Calculated properties

## LaPtAuAl5 (Imm2), Sr substituting for La, 1 in 4
r2SCAN meta-GGA results
length of lattice vector a: 4.155 Å
length of lattice vector b: 7.328 Å
lattice parameter c: 9.969 Å
mean distance between the dopant and its 18 nearest neighbours: 3.510 Å
change in cell volume per atom: 0.316 %

## Hf₅Ti₂C₇ (#2), Ta-on-Hf substitution (site 3 of 3), sublattice concentration 1/10
r2SCAN meta-GGA results
length of lattice vector a: 3.218 Å
length of lattice vector b: 7.191 Å
lattice parameter c: 7.867 Å
mean distance between the dopant and its 6 nearest neighbours: 2.255 Å
change in cell volume per atom: -0.934 %

## laurionite-type HPbOI, Sb-on-Pb substitution, 12.5% Sb-doped
HSE06 hybrid DFT results
length of lattice vector a: 7.974 Å
length of lattice vector b: 4.260 Å
lattice parameter c: 10.63 Å
mean distance between the dopant and its 3 nearest neighbours: 2.199 Å
change in cell volume per atom: 0.847 %

## Ti4Ni7Ge6 (Im-3m), Zn substituting for Ni (6-fold site), 1 in 14
r2SCAN meta-GGA results
length of lattice vector a: 7.704 Å
mean distance between the dopant and its 6 nearest neighbours: 2.486 Å
change in cell volume per atom: 1.591 %

## CsMgH₃ (#166)
HSE06 hybrid DFT results
length of lattice vector a: 6.226 Å
lattice parameter c: 22.26 Å
observed: a = 6.252, c = 22.382 Å (X-ray and neutron powder diffraction at ambient conditions)

## Hf₆PtAl₂ (#189), Cd-on-Al substitution, sublattice concentration 1/6
r2SCAN meta-GGA results
length of lattice vector a: 7.938 Å
lattice parameter c: 3.349 Å
mean distance between the dopant and its 9 nearest neighbours: 3.006 Å
change in cell volume per atom: 0.809 %

## Mg3LaAl8 (P3)
r2SCAN meta-GGA results
length of lattice vector a: 5.556 Å
lattice parameter c: 8.763 Å

## Heusler Co₂MnGa, Si-on-Mn substitution, sublattice concentration 1/8
r2SCAN meta-GGA results
length of lattice vector a: 5.678 Å
mean distance between the dopant and its 8 nearest neighbours: 2.387 Å
change in cell volume per atom: 0.007 %